Simulation summary

With r²SCAN+rVV10, we obtain for hexagonal CsCdCl3 [P63/mmc] a mean atomic volume of 29 Å^3/atom. Measurements on CsCdCl3 (P63/mmc) find a volume of 29.21 Å³/atom (diffraction).
Calculations on ScCuBe2 [R-3m] with r²SCAN with the coupling to phonons yield an electronic specific heat coefficient γ calculated with r2SCAN of 6.05 mJ/(mol K²).
With r²SCAN, we obtain for AuSnSb8 [R-3m] a formation energy per atom of 0.0 eV/atom.
With r²SCAN, we obtain for TiGe2O6 [C2] a formation energy per atom of -2.2 eV/atom.
With r²SCAN, we obtain for Cu3Au-type NaPb3 a width of the photon-energy range with indefinite permittivity of 0.00 eV, a chroma √(a*² + b*²) of 3, a L* value of 93, an a* (redness/greenness) of 0.00, a b* of 3 and a smallest eigenvalue of the plasma frequency tensor of 7.21 eV.
With r²SCAN, we obtain for Hf2ZrS6 [C2/m] a D_calc of 4.99 g/cc, a decomposition energy ΔEd (compound minus competing phases) of 0 meV per atom and a cohesive energy of 5.82 eV/atom.
With r²SCAN+rVV10, we obtain for BaHfS3 [Pnma] a larger of the average electron and hole effective masses of 1.45 m0.
Calculations on Li3Cu2S3 [R-3m] with r²SCAN+rVV10 yield a magnetic moment per atom of 0.0 μB per atom.